DFT (r2SCAN) predicts that V substituting for Mo in Mg2Mo3O8 [P63mc] (1 in 6) has a net spin moment of the cell of 1 μB and a largest spin moment on one atom of 0.636 μB.
hybrid DFT (HSE06) predicts that F5 K1 Zr1 [Immm, orthorhombic] has a theoretical band gap of 8.38 eV.
DFT (r2SCAN) gives In4 S2 Se3 [C2/m, monoclinic] a lattice constant a of 13.39 Å, a lattice constant b of 3.954 Å, a lattice constant c of 9.832 Å and a β of the conventional cell of 120.9 °.
HSE12s gives a (001)-oriented surface of Ga-III [I4/mmm, tetragonal] (11.2 Å film) a theoretical band gap of 0.00 eV. In experiments on bulk Ga (Cmce), the band gap is 0 eV (a metal, no gap).
DFT (r2SCAN) predicts that a (010)-oriented surface of C5 Ta3 W2 [Immm, orthorhombic] (8.8 Å film) has a surface energy of 1.35 J/m².
PBEsol+D3(BJ) predicts that GaAl2As3 [Pmn21] (remark: doubtful: it includes the strain energy of another functional's geometry) has a formation energy of -0.32 eV per atom.
DFT (r2SCAN) predicts that the (11-20) surface of KTlAu2Te2 [P-3m1] (9.3 Å film) has an ionization energy of 4.67 eV.
hybrid DFT (HSE06) predicts that a Va(Pt)⁰ center (site 2 of 3) in As1 Pt8 Sc2 [P4/mmm, tetragonal] (33-atom cell, from the pure elements) (remark: doubtful: it includes the strain energy of another functional's geometry) has a formation energy of 2.21 eV.